First-principles data

LiCaSnN [I4mm] | DFT (r2SCAN) | formation energy -0.68 eV atom⁻¹
orthorhombic EuTiN2 [Pmmn] | DFT (r2SCAN) | Eu 5d partial density of states at the Fermi level per eV per Eu atom 0.037 | Eu 4f partial density of states at the Fermi level per eV per Eu atom 0.81 | Ti 3d partial density of states at the Fermi level per eV per Ti atom 0.12 | N 2p partial density of states at the Fermi level per eV per N atom 0.022
tetragonal Mg2Rh5ZnP2 [P4/mbm] | DFT (r2SCAN) | electronic DOS at the Fermi energy 0.26 per eV per atom
CsNaTiSe3 [Cmcm] | r2SCAN+rVV10 | average volume of cesium atoms by Bader partitioning 39.6 Å^3 | average volume of sodium atoms by Bader partitioning 9.6 Å^3 | average volume of titanium atoms by Bader partitioning 10.5 Å^3 | average volume of selenium atoms by Bader partitioning 39.7 Å^3
tetragonal Mn2Co5SiB2 [P4/mbm] | DFT (r2SCAN) | unscreened plasma frequency 2.51 eV | r.m.s. Fermi speed 2.43 ×10⁵ m/s | figure of merit ρ_0λ 20.5 ×10⁻¹⁶ Ω m² | ω_p,min 2.11 eV | Drude plasma energy (maximum over directions) 3.16 eV | ρ × λ (best axis) 13.2 ×10⁻¹⁶ Ω m²
C17H10BrNO3 [P-1] | r2SCAN+rVV10 | hole effective mass along a 2.4 m_0
cubic Y6Mg23Sb [Fm-3m] | DFT (r2SCAN) | ε″ (interband, 0.5 eV) 96 | ε″ (interband, 0.75 eV) 79 | ε″ (interband, 1 eV) 51 | ε″ (interband, 1.25 eV) 40 | ε″ (interband, 1.5 eV) 22 | ε″ (interband, 2 eV) 21
orthorhombic BaPtGe [Pnma] | DFT (r2SCAN) | DOS(E_F) (with SOC) 0.25 per eV per atom
monoclinic Mg2Pd2Pt3 [C2/m] | DFT (r2SCAN) | bulk resistivity times mean free path along the axis where the product is largest 19.2 ×10⁻¹⁶ Ω m²
monoclinic Sr3Tm2UP6 [C2/m] | r2SCAN+rVV10 | formation energy -1.46 eV atom⁻¹
tetragonal ZrV2Al5 [I4/mmm] | DFT (r2SCAN) | CIELAB lightness L* 78 | colour parameter a* 0.00 | CIE b* 2 | CIELAB chroma 2
tetragonal Ba2CaPd4Ge3 [P-4m2] | DFT (r2SCAN) | unscreened plasma frequency 3.21 eV | r.m.s. Fermi speed 4.09 ×10⁵ m/s | figure of merit ρ_0λ 21.4 ×10⁻¹⁶ Ω m² | ω_p,min 2.16 eV | Drude plasma energy (maximum over directions) 3.63 eV | ρ × λ (best axis) 17.5 ×10⁻¹⁶ Ω m²
BaCuCrS3 [Cmcm] | hybrid DFT (HSE06) | calculated E_gap 0.81 eV
triclinic TlMnF6 [P-1] | r2SCAN+U | principal component of the electric field gradient at the thallium site -25.1 ×10²¹ V/m² | Tl quadrupolar asymmetry parameter η_Q 0.10 | principal component of the electric field gradient at the manganese site -6.34 ×10²¹ V/m² | Mn quadrupolar asymmetry parameter η_Q 0.09 | size of the Mn NMR quadrupolar coupling C_Q 50.6 MHz | highest-frequency Mn NQR line 15.2 MHz
spinel Er2CdS4 | DFT (r2SCAN) | elastic constant C11 93.7 GPa | elastic constant C12 59.3 GPa | elastic constant C44 32.6 GPa
monoclinic La6SnAs2Te3 [C2/m] | r2SCAN+rVV10 | principal component of the electric field gradient at the tin site 1.68 ×10²¹ V/m² | Sn quadrupolar asymmetry parameter η_Q 0.14 | principal component of the electric field gradient at the arsenic site 1.10 ×10²¹ V/m² | As quadrupolar asymmetry parameter η_Q 0.90 | size of the As NMR quadrupolar coupling C_Q 8.24 MHz | highest-frequency As NQR line 4.64 MHz
tetragonal FrNbF6 [P42/mcm] | r2SCAN shifted to the HSE06 gap+SOC | direct-transition absorption onset at α = 1 × 10⁴ cm⁻¹ 7.38 eV | calculated energy difference ΔE (absorption onset minus band gap) 0.03 eV | direct-transition absorption onset at α = 10 × 10⁴ cm⁻¹ 7.49 eV | linear absorption coefficient (direct transitions, 589 nm) 0.00 per μm | maximum theoretical PV efficiency for a 0.5-micrometer-thick absorber (direct absorption only) 0.0 %
cubic TiCu4Au [F-43m] | DFT (r2SCAN) | formation energy -0.15 eV atom⁻¹
orthorhombic Sr3AgSn2 [Pnma], 119Sn nuclear gamma resonance (NGR) spectrum | DFT (r2SCAN) | average Mössbauer isomer shift (IS) referenced to CaSnO3 or SnO2 1.95 mm/s
rhombohedral cesium iodate (CsIO3) [R3m] | hybrid DFT (HSE06) | calculated direct gap E_g^dir 4.30 eV | calculated band gap in the presence of spin-orbit coupling 4.10 eV | calculated E_g^dir (with SOC) 4.10 eV [experiment: band gap 4.2 eV (powder)]
monoclinic Sr4O3F2 [C2/m] | DFT (r2SCAN) | electron effective mass for density of states calculations 0.53 m_0 | effective density of states at the conduction band edge at 300 K 9.7e+18 cm^-3 | energy difference between the first and second conduction bands 1.48 eV | effective mass of holes 4.3 m_0 | m_dh* 8.2 m_0 | effective density of states in the valence band at 300 K 5.9e+20 cm^-3
hexagonal Sc3PdPt2In3 [P-62m] | DFT (r2SCAN) | modulus of rigidity (G) 41.9 GPa | tensile modulus 112 GPa | Poisson ratio 0.34 | D_calc 9.34 g/cm3 | bulk modulus (K) 112 GPa | elastic anisotropy (universal index) 0.76
tetragonal Ag2MgSiS4 [I-42m] | r2SCAN shifted to the HSE06 gap | static refractive index n(0) 2.28 | ε_inf 5.19 | refractive index at a wavelength of 589 nm 2.38 | birefringence in the long-wavelength limit 0.103 | Δn(589 nm) 0.117 | direct-transition absorption onset at α = 1 × 10⁴ cm⁻¹ 2.79 eV
hexagonal Ba4OF6 [P63mc] | DFT (r2SCAN) | rate of change of the band gap with pressure 27.4 meV/GPa | calculated band-gap deformation potential dE_g/d ln V -1.16 eV | calculated slope of the minimum direct gap vs. ln(V/V_0) -1.23 eV | bulk modulus (K) 42.1 GPa
rhombohedral Sb2Se2S [R3m] | GW (G0W0 from r2SCAN) | calculated E_gap 0.66 eV [experiment: Sb2Se2S (alloy, Pnma): band gap 1.25 eV (nanostructure, optical absorption)]
monoclinic KAcZnS3 [P21/m] | r2SCAN+rVV10 | Zn–S nearest-neighbor distance 2.27 Å | Ac–S nearest-neighbor distance 2.94 Å | K–S nearest-neighbor distance 3.24 Å
monoclinic RbNaMoS4 [P21/m] | r2SCAN+rVV10 | effective electron mass in the b direction 0.60 m_0 | electron m* at 19° relative to the a axis 1.4 m_0 | electron effective mass m_e* at 19° from the (001) normal 2.6 m_0
MgHf2In5 [Pbam] | DFT (r2SCAN) | Mg–In nearest-neighbor distance 3.03 Å | Hf–In nearest-neighbor distance 3.08 Å
NbCoRhIr [Pmmm] | DFT (r2SCAN) | iridium 5d occupation number per atom 7.9 | occupied Ir 5d band center relative to the Fermi level -3.43 eV
orthorhombic (NO2)TaF6 [Cmmm] | r2SCAN+rVV10 | effective electron mass in the b direction 5.1 m_0 | electron effective mass along the a axis 6.5 m_0
rhombohedral Sr6YAl(BO3)6 [R-3] | DFT (r2SCAN) | principal component of the electric field gradient at the strontium site -6.08 ×10²¹ V/m² | Sr quadrupolar asymmetry parameter η_Q 0.49 | size of the Sr NMR quadrupolar coupling C_Q 44.8 MHz | highest-frequency Sr NQR line 7.32 MHz | principal component of the electric field gradient at the yttrium site -3.83 ×10²¹ V/m² | Y quadrupolar asymmetry parameter η_Q 0.00
orthorhombic copper germanate [Pmma] | r2SCAN+rVV10 | rate of change of the band gap with pressure -38.5 meV/GPa | calculated band-gap deformation potential dE_g/d ln V 1.85 eV | calculated slope of the minimum direct gap vs. ln(V/V_0) 0.28 eV | log-log slope of magnetic moment versus volume -0.02 | bulk modulus (K) 48.1 GPa [experiment: bulk modulus 40 GPa (energy-dispersive synchrotron X-ray diffraction)]